Task: estimate the r²SCANh result for InAl3BAs5 [Cm, no. 8].
Answer: calculated E_g^dir 1.600 eV

Q: What does HSE give for ordered Ga0.5Al0.5P0.5As0.5 [Pmm2, no. 25]?
A: The calculated E_g is 1.9 eV.

Task: estimate the GGA-PBEsol result for the hafnium vanadium tungsten oxide HfV2WO10 [P4, no. 75] (remark: doubtful: two programs disagree under PBEsol).
Answer: R at 589 nm 20.09 % and 193 nm extinction coefficient 1.143

Q: What does GGA-PBEsol give for ordered Al0.5Ga0.5PTe2Se2 [P1, no. 1] (+1% [100] uniaxial strain)?
A: The orientationally averaged effective hole mass (harmonic average) is 0.304 m_0, the strain energy is 0.398 meV atom⁻¹ and the uniaxial stress (tension positive) is 0.466 GPa.

Task: estimate the r²SCAN+rVV10 result for cubic PTO [Pm-3m, no. 221].
Answer: orientationally averaged effective hole mass (harmonic average) 0.443 m_0

Q: What does r²SCAN+rVV10 give for the Hf-Co-Au compound Hf4Co3Au [Pm, no. 6]?
A: The density of states N(E) averaged over approximately E_F ± 0.2 eV is 0.694 states/eV per atom.

Task: estimate the r²SCAN-L result for Lu2GeSe [R-3m, no. 166].
Answer: formation energy from the elements -1.4 eV per atom

Q: What does WC give for Au3InBi [P3m1]?
A: The density of states N(E) averaged over approximately E_F ± 0.2 eV is 0.345 states/eV per atom.

Q: What does HSE06+D3 give for C2ClNO [P-1, no. 2]?
A: The volume per atom is 19 Å³/atom.

Q: What does PET-MAD-S 1.6+D3(BJ) (machine-learned potential) give for C4H10N2O4 [P212121, no. 19]?
A: The volume per atom is 8 Å³/atom.
In experiments on it, the volume is 8.11 Å³/atom (diffraction).

Q: What does LAK give for ordered GaAs0.2Sb0.8 [I-4, no. 82]?
A: The volume per atom is 29 Å³/atom.

Task: estimate the PET-OMAD-S (machine-learned potential) result for Sc5PdZn4 [P4/mmm].
Answer: shear modulus (VRH average) 41.40 GPa, VRH-averaged elastic modulus E 106.2 GPa, stiffness matrix element C11 113.8 GPa, stiffness matrix element C12 66.58 GPa, stiffness matrix element C13 65.48 GPa and stiffness matrix element C33 111.0 GPa